Calculated properties

We ran HSE06 on Cd2MgZn5Te8 in Cm and found that its CBM effective mass is 0.12 m_e.
When the v_Cu⁰ defect in CuNi3Sn2Sb in Cm (35-atom cell) is calculated with HSE06, the density of states N(E) averaged over approximately EF ± 0.4 eV is 0.322 states/eV per atom.
We ran WC on the Pd_Ta defect in Ba2BiTaO6 in R-3 (1 in 4) and found that its computed HOMO-LUMO gap is 0.000 eV.
We ran r2SCAN on Co2CuAl3 in P4/mmm and found that its lowest optical phonon frequency at Γ (imaginary shown as negative) is 140.4 cm^-1.
When Mg2ZrRh in P4mm is calculated with PBEsol, the second-order elastic constant C13 is 59.47 GPa, the second-order elastic constant C33 is 76.11 GPa, the second-order elastic constant C44 is 58.62 GPa, the Poisson's ratio from the Hill-averaged bulk and shear moduli is 0.281, the speed of sound (longitudinal, polycrystalline) is 4.650 km s⁻¹ and the vt (polycrystal) is 2.565 km s⁻¹.
We ran DD-r2SCANH on a neutral He interstitial in r-BN in R3m (50-atom cell) and found that its computed widest gap in the density of states around EF is 6.544 eV and its computed HOMO-LUMO gap is 6.544 eV. As measured, undoped BN (3-layer polytype, R3m) has an optical gap of 5.95 eV (8 K, micro-photoluminescence).
We ran mBEEF on an ultrathin sheet of Zr3TaSe8 in R-3m (1 layer) (remark: doubtful: it includes the strain energy of another functional's geometry) and found that its formation energy per atom is -1.2 eV atom⁻¹.
When the Cd_Ga defect in Mg2Zn3Ga4 in Fmmm (1 in 16) is calculated with r2SCAN, the density of states N(E) averaged over approximately EF ± 0.4 eV is 0.307 states/eV per atom.